Calculated properties

compound	symmetry	system	method	remark	volume [Å³/atom]	lab value
Fe5Pt4Ni	#47	-	r2SCAN	-	13	-
Ag4CuCl5	#160	+0.8% isotropic strain within the (0001) plane	PBEsol	-	24	-
WMo3TiC5	#38	-	r2SCAN	-	10	-
Cd2Zn4Se3Te3	#156	-	HSE06	-	28	-
PdO2F	C2221	-3% biaxial strain in the (010) plane	PET-OMAD-S (machine-learned potential)	-	11	-
PtCo2PdNi4	#47	+0.5% [100] uniaxial strain	PET-OMat-S (machine-learned potential)	-	12	-
CaHgAs	C2/m	-	HISS	-	26	-
Mg5SnS4Te2	#156	-	HSE06	-	28	-
RuInO4	#14	-	r2SCAN	-	12	-
In4P2NSb	#25	-	r2SCAN	-	25	-
Ge5Te6	#166	+2% isotropic strain within the (0001) plane	rev-vdW-DF2	-	28	-
AgCu2GaTe4	I-42m	+1% biaxial strain in the (001) plane	MACE-MPA-0 (machine-learned potential)	-	29	-
Ti2Co4CuRh	#123	at a pressure of 2.5 GPa	PET-OMat-S (machine-learned potential)	-	12	-
BaSr2FeO5	Immm	spins ferromagnetic	PBEsol	-	14	-
CuAl	#166	-	EAM (force field)	-	13	CuAl (C2/m): volume = 14.03 Å³/atom (diffraction)
L10 VRh	-	-	PBEsol	-	13	volume = 13.58 Å³/atom (diffraction)
Y4CNS2	#10	+0.8% isotropic strain within the (001) plane	HSE03	-	18	-
ZrNb2ReS8	#156	-	GFN1-xTB (tight binding)	doubtful: it relaxed to a cell whose proportions differ from the given one's by over 8%	18	-
NiPd5Si3	#119	-1% [100] uniaxial strain	PBEsol	-	15	-
MgS	P63mc	-	r2SCAN	-	23	MgS (Fm-3m): volume = 17.61 Å³/atom (diffraction)
Al5InP2As4	#156	-	GFN1-xTB (tight binding)	-	22	-
Ca2RuIrO6	C2/m	-	r2SCAN	-	11	-
tungsten sulfoselenide (WSeS)	#44	-	PET-OMAD-S+D3(BJ) (machine-learned potential)	-	18	-
Nb2SiC	#194	-	PET-OMAD-S (machine-learned potential)	-	14	-
Sn8Si7C	#160	-	MACE-MPA-0 (machine-learned potential)	-	26	-
scandium niobate (ScNbO4)	#115	-	PBEsol	-	10	-
Sc4Pt3In	#166	-	HSE06	-	19	-
Ti2CrCN2	#42	at a pressure of 8 GPa	r2SCAN	-	9	-
KTi2F7	#65	-	PET-OMat-S (machine-learned potential)	-	14	-
TiFeCoIn	#216	-	r2SCAN	-	14	-
ordered CdAl1.5Ga0.5S4	#5	-	PBEsol	-	22	-
chalcopyrite silver aluminium selenide	-	+1% [001] uniaxial strain	MACE-MPA-0 (machine-learned potential)	-	25	unstrained AgAlSe2 (I-42d): volume = 23.83 Å³/atom (diffraction)